Simulation summary

ZrCuAgSi2 (F222) by r2SCAN meta-GGA -> density 6.775 g/cm³, mean distance to the nearest neighbour 2.471 Å, mean distance from Cu to its 8 nearest neighbours 2.580 Å, mean distance from Ag to its 8 nearest neighbours 2.580 Å
YTiCu5Pd (Pmm2) by r2SCAN meta-GGA -> density 7.880 g/cm³, mean distance to the nearest neighbour 2.546 Å, lattice constant a 4.340 Å, lattice constant b 5.683 Å, lattice constant c 4.793 Å, mean distance from Pd to its 12 nearest neighbours 2.704 Å
HfSc2PdCu2Zn3 (Amm2) by DFT (PBEsol) -> density 8.086 g/cm³, mean distance to the nearest neighbour 2.612 Å, lattice constant a 3.318 Å, lattice constant b 12.24 Å, lattice constant c 7.061 Å, mean distance from Hf to its 13 nearest neighbours 2.918 Å
ordered Cd0.8Hg0.2Se0.2Te0.8 (P1) by r2SCAN meta-GGA -> density 6.057 g/cm³, mean distance to the nearest neighbour 2.755 Å, lattice constant a 6.478 Å, lattice constant b 7.933 Å, lattice constant c 7.933 Å, mean distance from Cd to its 4 nearest neighbours 2.806 Å
Mg2GeO4 (P-3m1) by HSE06 hybrid DFT -> density 3.991 g/cm³, mean distance to the nearest neighbour 1.847 Å, lattice constant a 6.003 Å, lattice constant c 4.939 Å, mean distance from Ge to its 4 nearest neighbours 1.762 Å; vs experiment: Mg2GeO4 (olivine, Pnma): density 4.029 g/cm³ (single crystal, 298 K)
Mg3Zn5CdSe9 (P31m) by r2SCAN meta-GGA -> density 4.608 g/cm³, mean distance to the nearest neighbour 2.485 Å, lattice constant a 7.111 Å, lattice constant c 10.06 Å, mean distance from Cd to its 4 nearest neighbours 2.639 Å, mean distance from Zn to its 4 nearest neighbours 2.474 Å
Hf5Te4Se4 (C2/m) by r2SCAN meta-GGA -> density 8.530 g/cm³, mean distance to the nearest neighbour 2.747 Å, lattice constant a 12.90 Å, lattice constant b 7.695 Å, lattice constant c 9.182 Å, β of the conventional cell 132.8 °
Mg3Zn3S5Se (P1) by HSE06 hybrid DFT -> density 3.226 g/cm³, mean distance to the nearest neighbour 2.384 Å, lattice constant a 6.856 Å, lattice constant b 6.871 Å, lattice constant c 7.525 Å, mean distance from Zn to its 4 nearest neighbours 2.380 Å
SrAgF4 (I4/mcm) by r2SCAN meta-GGA -> density 4.870 g/cm³, mean distance to the nearest neighbour 2.165 Å, lattice constant a 5.774 Å, lattice constant c 11.11 Å, mean distance from Sr to its 8 nearest neighbours 2.493 Å; vs experiment: a = 5.73 Å (powder, Guinier X-ray diffraction)
BaAgAuF12 (Pmm2) by HSE06+D3 -> density 4.265 g/cm³, mean distance to the nearest neighbour 1.949 Å, lattice constant a 5.869 Å, lattice constant b 6.779 Å, lattice constant c 6.557 Å, mean distance from Au to its 6 nearest neighbours 1.904 Å
SnSiGeSe6 (C2) by HSE06 hybrid DFT -> density 4.407 g/cm³, mean distance to the nearest neighbour 2.333 Å, lattice constant a 13.53 Å, lattice constant b 13.71 Å, lattice constant c 6.259 Å, β of the conventional cell 115.8 °
ordered Bi2Se0.5Te2.5 (Imm2) by r2SCAN meta-GGA -> density 7.767 g/cm³, mean distance to the nearest neighbour 3.078 Å, lattice constant a 4.397 Å, lattice constant b 6.381 Å, lattice constant c 23.67 Å, mean distance from Bi to its 6 nearest neighbours 3.196 Å
Sn4SO2Se3Te2 (Pm) by r2SCAN+rVV10 -> density 5.422 g/cm³, mean distance to the nearest neighbour 2.412 Å, lattice constant a 6.121 Å, lattice constant b 3.743 Å, lattice constant c 13.78 Å, β of the conventional cell 90.23 °
GdPd2Si3 (P6/mmm) by DFT (PBEsol) -> density 7.788 g/cm³, mean distance to the nearest neighbour 2.621 Å, lattice constant a 5.231 Å, lattice constant c 4.088 Å, mean distance from Si to its 8 nearest neighbours 2.578 Å
zirconium monoxide (ZrO) (C2/m) by r2SCAN meta-GGA -> density 6.513 g/cm³, mean distance to the nearest neighbour 2.212 Å, lattice constant a 10.13 Å, lattice constant b 4.472 Å, lattice constant c 6.318 Å, β of the conventional cell 107.3 °
LaB8 (P6/mmm) by r2SCAN meta-GGA -> density 2.700 g/cm³, mean distance to the nearest neighbour 1.819 Å, lattice constant a 5.845 Å, lattice constant c 4.686 Å, mean distance from B to its 3 nearest neighbours 1.687 Å
V2Pd5Au (I4/mmm) by r2SCAN meta-GGA (remark: not the ground state) -> density 11.51 g/cm³, mean distance to the nearest neighbour 2.760 Å, lattice constant a 5.565 Å, lattice constant c 7.741 Å, mean distance from Pd to its 12 nearest neighbours 2.767 Å, mean distance from Au to its 12 nearest neighbours 2.767 Å
Bi2ScAlO6 (R3) by DFT (PBEsol) -> density 7.947 g/cm³, mean distance to the nearest neighbour 2.018 Å, lattice constant a 5.543 Å, lattice constant c 13.80 Å, mean distance from Al to its 6 nearest neighbours 1.931 Å, mean distance from Sc to its 6 nearest neighbours 2.099 Å
HfTi3V6Mo4 (Cm) by r2SCAN meta-GGA -> density 7.936 g/cm³, mean distance to the nearest neighbour 2.582 Å, lattice constant a 12.93 Å, lattice constant b 4.387 Å, lattice constant c 7.608 Å, β of the conventional cell 101.3 °
ordered Hg0.2Zn0.8S0.2Te0.7Se0.1 (C2) by r2SCAN meta-GGA -> density 5.972 g/cm³, mean distance to the nearest neighbour 2.548 Å, lattice constant a 6.017 Å, lattice constant b 30.15 Å, lattice constant c 6.009 Å, β of the conventional cell 90.06 °
RbSc5Se8 (C2/m) by r2SCAN meta-GGA -> density 4.308 g/cm³, mean distance to the nearest neighbour 2.733 Å, lattice constant a 19.98 Å, lattice constant b 3.896 Å, lattice constant c 9.634 Å, β of the conventional cell 104.5 °
BeCuSeTe (Cc) by r2SCAN meta-GGA -> density 5.479 g/cm³, mean distance to the nearest neighbour 2.322 Å, lattice constant a 7.887 Å, lattice constant b 7.890 Å, lattice constant c 6.600 Å, β of the conventional cell 124.5 °
ordered CaAgAl0.5Ga2.5 (Amm2) by r2SCAN meta-GGA -> density 5.561 g/cm³, mean distance to the nearest neighbour 2.702 Å, mean distance from Ga to its 5 nearest neighbours 2.677 Å, mean distance from Al to its 5 nearest neighbours 2.608 Å
ordered Cu2HgSiTe2.5S1.5 (P1) by HSE06 hybrid DFT -> density 5.958 g/cm³, mean distance to the nearest neighbour 2.369 Å, lattice constant a 6.801 Å, lattice constant b 6.989 Å, lattice constant c 8.477 Å, mean distance from S to its 4 nearest neighbours 2.460 Å
Ga6Al4As3NP6 (C2) by r2SCAN meta-GGA -> density 3.985 g/cm³, mean distance to the nearest neighbour 2.277 Å, lattice constant a 5.428 Å, lattice constant b 26.90 Å, lattice constant c 5.426 Å, β of the conventional cell 90.09 °
La4Pt4MgIn (P4/m) by r2SCAN meta-GGA -> density 9.862 g/cm³, mean distance to the nearest neighbour 2.988 Å, lattice constant a 7.931 Å, lattice constant c 3.949 Å, mean distance from In to its 4 nearest neighbours 3.193 Å, mean distance from Mg to its 4 nearest neighbours 2.989 Å
Sr4SiGeO8 (Pc) by HSE06 hybrid DFT -> density 4.716 g/cm³, mean distance to the nearest neighbour 1.911 Å, lattice constant a 5.788 Å, lattice constant b 7.169 Å, lattice constant c 11.06 Å, β of the conventional cell 117.3 °
Mg4CoIr3Sn4 (I-42m) by DFT (PBEsol) -> density 8.838 g/cm³, mean distance to the nearest neighbour 2.682 Å, lattice constant a 5.982 Å, lattice constant c 12.68 Å, mean distance from Co to its 12 nearest neighbours 2.796 Å, mean distance from Ir to its 12 nearest neighbours 2.812 Å
ordered Mg0.75Cd0.25Te (Pm-3m) by r2SCAN meta-GGA -> density 5.378 g/cm³, mean distance to the nearest neighbour 2.994 Å, lattice constant a 5.989 Å, mean distance from Cd to its 6 nearest neighbours 2.994 Å, mean distance from Mg to its 6 nearest neighbours 2.994 Å
Sr2SnTiO6 (Fm-3m) by DFT (PBEsol) -> density 5.764 g/cm³, mean distance to the nearest neighbour 2.126 Å, lattice constant a 7.961 Å, mean distance from Sr to its 12 nearest neighbours 2.815 Å
MgCd2Ga (Cmcm) by DFT (PBEsol) -> density 6.605 g/cm³, lattice constant a 3.136 Å, lattice constant b 11.11 Å, mean distance from Mg to its 12 nearest neighbours 3.107 Å, mean distance from Cd to its 12 nearest neighbours 3.067 Å
Li4Nb4S7O (Cm) by r2SCAN meta-GGA -> density 4.389 g/cm³, mean distance to the nearest neighbour 2.395 Å, lattice constant a 26.14 Å, lattice constant b 3.299 Å, lattice constant c 5.741 Å, β of the conventional cell 102.1 °